Computed values

Y<sub>2</sub>C (#166), at 1.5 GPa | DFT (PBEsol) | 300 K lattice-scattering resistivity in the basal plane 39.63 μΩ-cm | c-axis ρ<sub>e</sub>-ph at 300 K 95.32 μΩ-cm | λ 0.290 | electron mean free path at 300 K 3.997 nm [experiment: Y2C (R-3m) at ambient pressure: resistivity 217 μΩ cm (polycrystal, 300 K), resistivity 446 μΩ cm (293 K)]
NaIn (Fd-3m), +1.2% biaxial strain in the (001) plane | DFT (PBEsol) (remark: doubtful) | 300 K lattice-scattering resistivity in the basal plane 24.96 μΩ-cm | c-axis ρ<sub>e</sub>-ph at 300 K 27.80 μΩ-cm | λ 0.316
ε-HfH<sub>2</sub> (#139), -0.8% biaxial strain in the (001) plane | r2SCAN meta-GGA | 300 K lattice-scattering resistivity in the basal plane 14.69 μΩ-cm | c-axis ρ<sub>e</sub>-ph at 300 K 15.02 μΩ-cm | λ 0.249 | electron mean free path at 300 K 13.63 nm
epsilon-ZrH<sub>2</sub> (#139) | r2SCAN meta-GGA | 300 K lattice-scattering resistivity in the basal plane 14.79 μΩ-cm | c-axis ρ<sub>e</sub>-ph at 300 K 14.53 μΩ-cm | λ 0.211 | electron mean free path at 300 K 14.46 nm
YB<sub>2</sub> (#191), on the lattice of LuB2 | r2SCAN meta-GGA | 300 K lattice-scattering resistivity in the basal plane 11.47 μΩ-cm | c-axis ρ<sub>e</sub>-ph at 300 K 13.69 μΩ-cm | λ 0.387 | electron mean free path at 300 K 11.64 nm [experiment: unstrained YB2 (AlB2 type, P6/mmm): resistivity 39 μΩ cm (single crystal, in the basal plane); unstrained YB2 (P6/mmm): resistivity 39 μΩ cm (298 K)]
anti-rutile Ti<sub>2</sub>N, +1.2% biaxial strain in the (001) plane | DFT (PBEsol) | 300 K lattice-scattering resistivity in the basal plane 36.73 μΩ-cm | c-axis ρ<sub>e</sub>-ph at 300 K 13.45 μΩ-cm | λ 0.353 | electron mean free path at 300 K 5.858 nm
Ti2AlC MAX phase (P63/mmc), +2% biaxial strain in the (0001) plane, other dimensions held | DFT (PBEsol) | 300 K lattice-scattering resistivity in the basal plane 9.355 μΩ-cm | c-axis ρ<sub>e</sub>-ph at 300 K 37.67 μΩ-cm | λ 0.159 | electron mean free path at 300 K 14.80 nm [experiment: unstrained Ti2AlC (211 MAX phase, P63/mmc): resistivity 36 μΩ cm (300 K); unstrained Ti2AlC (P63/mmc): resistivity 40 μΩ cm (ceramic)]
YSi2 (R-3m), on the lattice of CaSi2 | DFT (PBEsol) | 300 K lattice-scattering resistivity in the basal plane 14.31 μΩ-cm | c-axis ρ<sub>e</sub>-ph at 300 K 29.32 μΩ-cm | λ 0.251 | electron mean free path at 300 K 10.11 nm [experiment: unstrained YSi2 (phase not stated): resistivity 69 μΩ cm (298 K)]